First-principles data

formula; space group; system; functional; remark; result; expt.
Mg2Cd3STe4 (11-20) surface; R3m; 8.9 Å thick film; HISS; -; calculated smallest direct gap 2.898 eV; -
IrRhPd (10-10) surface; P-3m1; 9.4 Å thick film; HSE03; -; work function 5.08 eV; -
HfCu2Si2; I4/mmm; Zn_Si, 1-in-10 replacement; r²SCAN+SOC; -; density of states within about 0.4 eV of the Fermi energy 0.199 states/eV per atom; -
barium metatitanate (BaTiO3); C2221; -; GW (G0W0@r²SCAN); -; "calculated widest gap in the density of states around EF 3.771 eV; calculated electronic gap between occupied and empty levels 3.771 eV"; BaTiO3 (P4mm): band gap 3.3 eV (n-type)
VNi2Si3; P-4m2; neutral Si_V, 24-atom supercell, referenced to the pure elements; r2SCAN; doubtful: it includes the strain energy of another functional's geometry; energy of formation 0.03 eV; -
Zr2Nb3Fe; R-3m; Co_Fe, 1-in-4 replacement; AM05; doubtful: it includes the strain energy of another functional's geometry; substitution energy E_sub -0.03 eV; -
InAuCuBi; P3m1; neutral Cu vacancy, 36-atom cell, from the pure elements; r2SCAN; -; energy of formation 0.06 eV; -
Sc4In2O (001) surface; I4/mmm; 7.5 Å thick film; r²SCAN+D3(BJ)-ATM; -; γ_surf 0.91 J/m2; -
hexagonal Sb2Te; P-3m1; Be_Sb (site 1 of 3), 1-in-24 replacement; MACE-MPA-0 (machine-learned potential); doubtful: it includes the strain energy of another functional's geometry; substitution energy E_sub 1.28 eV; -
AuSn5P4 (100) surface; I4/mmm; 7.8 Å thick film; PBEsol; -; work function 4.63 eV; -
Rb2SeF4Br2; I4/mmm; neutral V_Br, cell size N_atoms = 36; HSE06; doubtful; calculated widest gap in the density of states around EF 1.919 eV; -
SrCaCu2P2; P-3m1; -; AM05; doubtful: the average over energy may be far from the value at the Fermi level itself, and can even change the other way; density of states within about 0.4 eV of the Fermi energy 0.179 states/eV per atom; -
Pt2NiAl4 (10-10) surface; R-3m; 4.8 Å thick film; SevenNet-0 (machine-learned potential); -; γ_surf 1.40 J/m2; -
CuIn; I4/m; -; HSE06; -; calculated band gap 0.00 eV; -
cubic barium silicide; -; Re_Si, 1-in-16 replacement; PBEsol; -; substitution energy E_sub 1.93 eV; -
Ta2Nb5V5; P2/m; -; r2SCAN; -; average distance between Ta and its 14 nearest neighbours 2.942 Å; -
La3AuAl3Si2; P31m; -; HSE06; -; density of states within about 0.4 eV of the Fermi energy 0.365 states/eV per atom; -
MgTl2SiTe4; I-42m; neutral V_Si, 32-atom supercell, referenced to the pure elements; r2SCAN; doubtful: it includes the strain energy of another functional's geometry; energy of formation 2.46 eV; -
calcium pyrotantalate (Ca2Ta2O7); Fd-3m; Au_Ca, 1-in-8 replacement; r2SCAN; -; "calculated widest gap in the density of states around EF 1.965 eV; calculated electronic gap between occupied and empty levels 0.328 eV"; -
TiNb3Co8; P3m1; neutral Nb vacancy (next to 12 Co and 4 Nb), 36-atom cell; r2SCAN; doubtful; "density of states within about 0.4 eV of the Fermi energy 1.192 states/eV per atom; spin polarization near EF -20.09 %; total magnetization of the cell 34.64 μ_B; maximum atom-resolved spin moment 1.788 μ_B"; -
Fe4Pt5Ni (101) surface; P4/mmm; 10.6 Å thick film; PBEsol; -; work function 4.79 eV; -
ZrNiCuAl; P-6m2; -; EAM (force field); -; "arithmetic mean of the Voigt and Reuss shear moduli 24.79 GPa; VRH Young's modulus 69.00 GPa; C11 136.6 GPa; C12 106.9 GPa; C13 74.56 GPa; C33 170.3 GPa"; -
scandium orthoaluminate perovskite; Pnma; Sn_Sc, 1-in-8 replacement; r2SCAN; -; "calculated widest gap in the density of states around EF 2.954 eV; calculated electronic gap between occupied and empty levels 0.481 eV"; -
CaZnS2; Pmmn; -; MACE-MPA-0 (machine-learned potential); -; enthalpy of formation -1.28 eV/atom; -
Au2AgCuIn2; P-4m2; -; BEEF-vdW; -; density of states within about 0.4 eV of the Fermi energy 0.370 states/eV per atom; -
A15 V3Sb; Pm-3n; Pb substituting for Sb, 1 in 8; PET-OMAD-S (machine-learned potential); -; substitution energy E_sub 1.89 eV; -
KTaO3; R-3; -; HSE06; -; calculated smallest direct gap 6.339 eV; KTaO3 (Pm-3m): smallest direct gap 4.35 eV (single crystal, spectroscopic ellipsometry)
La4Sc4Ge4CN; Cmmm; -; PET-OMAD-S (machine-learned potential); -; incompressibility 68 GPa; -
WMoS3Se; Pmc21; sheet, 1 layer; HSE06+D3; -; calculated band gap 2.29 eV; -
InBiSe2 (11-20) surface; R3m; 8.4 Å thick film; PBEsol; -; γ_surf 0.33 J/m2; -
In2AsBi; I-42d; (110) surface, 6.9 Å film; TASK; -; valence band maximum below the vacuum level 4.52 eV; -
RaMgPH; P3m1; -; HSE06; -; harmonic mean of the directional hole effective masses 0.764 mₑ; -